Simulation summary

Crystal & Symmetry & Case & Theory & Remark & Result & measured \\
\hline
Fe$_5$Co$_4$Ni & P4/mmm & - & MACE-MPA-0 (machine-learned potential) & without LO-TO splitting & maximum zone-center phonon frequency (no LO-TO splitting) 259 cm^-1 & - \\
SrFe$_2$P$_4$O$_{14}$ & P-1 & ↑↓↑↓ spin stacking of (001) planes & LDA+U & doubtful: it includes the strain energy of another functional's geometry & energy difference E − E(FM start) -19.58 meV per Fe atom & - \\
YCo$_4$Si & P-6m2 & - & PBE+D2 & - & density of states within about 0.2 eV of the Fermi energy 1.155 states/eV per atom; spin polarization ratio near the Fermi energy -63.28 %; largest local spin magnetic moment μ$_{spin}$ 1.500 μB & YCo4Si (hexagonal CaCu5-type, P6/mmm): ordered moment 0.56 μB (for Co, 5 K, powder neutron diffraction) \\
ScHf4N5 & I4/m & -1% uniaxial strain along [110] & DFT-PBEsol & - & cell volume per atom 11.2 A^3/atom & - \\
La$_2$ScTi & Pmm2 & - & PET-OMat-S (machine-learned potential) & - & cell volume per atom 27.9 A^3/atom & - \\
rutile GeO2 & P42/mnm & - & PBEsol+D3(BJ) & - & arithmetic mean of the Voigt and Reuss shear moduli 65.48 GPa; Hill-averaged Young's modulus 178.1 GPa; c$_{11}$ 213.3 GPa; c$_{12}$ 211.8 GPa; c$_{13}$ 157.0 GPa & shear modulus 150 GPa (tetragonal), Young's modulus 378 GPa (tetragonal, isotropic average), C11 337.2 GPa (single crystal, ultrasonics), C12 188.2 GPa (rutile structure, 298 K), C13 187.4 GPa (single crystal, ultrasonics) \\
TaNbVC$_2$ & R3m & +1.5% [0001] uniaxial strain & DFT (r2SCAN) & - & mean transverse strain ε$_{trans}$ -0.397 % & - \\
Ba3GeO5 & I4/mcm & - & SevenNet-0 (machine-learned potential) & without LO-TO splitting & maximum zone-center phonon frequency (no LO-TO splitting) 689 cm^-1 & - \\
Ti$_2$CN & P4/mmm & -1% [100] uniaxial strain & DFT-PBE & - & cell volume per atom 9.8 A^3/atom & - \\
Ba$_3$Ti$_2$SnO$_9$ & Cmmm & - & DFT (r2SCAN) & doubtful: it includes the strain energy of another functional's geometry & ΔE$_f$ -3.10 eV/atom & - \\
Mn$_3$S$_2$Se & I-4m2 & -3.6% (001) biaxial strain & PET-OMat-S (machine-learned potential) & not the ground state & cell volume per atom 23.0 A^3/atom & - \\
MgHg$_2$CoO$_4$ & Cm & - & HSEsol & - & calculated bandgap 0.00 eV & - \\
ordered Sn$_{0.5}$Ge$_{0.5}$S & Pmc2$_1$ & keeping the SnGeSe$_2$ lattice & DFT (LDA) & doubtful & hole conductivity effective mass (directional harmonic mean) 0.739 m0 & - \\
SrEuAl$_8$ & Cmmm & - & r²SCAN+D3(BJ) & - & largest local spin magnetic moment μ$_{spin}$ 6.519 μB & - \\
cubic tungsten carbide & - & - & r²SCAN+D3(BJ)-ATM+SOC & - & density of states within about 0.2 eV of the Fermi energy 0.512 states/eV per atom & - \\
LiCu2 & P-3m1 & - & PET-OMat-S (machine-learned potential) & - & arithmetic mean of the Voigt and Reuss shear moduli 28.27 GPa; Hill-averaged Young's modulus 76.33 GPa; c$_{11}$ 150.3 GPa; c$_{12}$ 72.41 GPa; c$_{13}$ 42.10 GPa; c$_{33}$ 152.0 GPa & - \\